DFT results

Sr2GeO4 (strontium orthogermanate) (Pna21, no. 33), interstitial hydrogen | r²SCAN, against HSE06's band edges | donor ionisation energy (E_C − E_D): 1.53 eV | min(E_T − E_V, E_C − E_T) for the deepest defect level: 1.53 eV | acceptor ionization energy ΔE_A from the valence band edge: 3.94 eV | defect formation energy of the +1 hydrogen interstitial at the valence band edge with respect to gaseous H2: -2.24 eV
Ni2Ga (21-30) (P63/mmc, no. 194), non-spin-polarized | DFT-r2SCAN | surface energy γ: 1.9 J/m2
BeTe (F-43m) | DFT-r2SCAN | formation energy from the elements: -0.5 eV per atom
TbCuAsO (P4/nmm, no. 129) | DFT-HSE06 (remark: 4f levels left out) | theoretical band gap: 0.0 eV
Zn2BeO3 (Imm2, no. 44) | DFT-HSE06 | net magnetization: 0.0 μB per atom
Ni2CrSe4 (Imma, no. 74) | DFT-r2SCAN | rigidity modulus: 33 GPa | Young modulus: 85 GPa
YBiO3 (R3c, no. 161) | DFT-HSE06 | theoretical smallest direct gap: 4.52 eV | theoretical fundamental gap including spin–orbit effects: 3.85 eV; vs experimental value: YBiO3 (defective fluorite-type cubic, Fm-3m): smallest direct gap = 3.6 eV (film, spectroscopic ellipsometry and optical transmission)
Sc3MgN (Pm-3m, no. 221) | DFT-r2SCAN | incompressibility: 96 GPa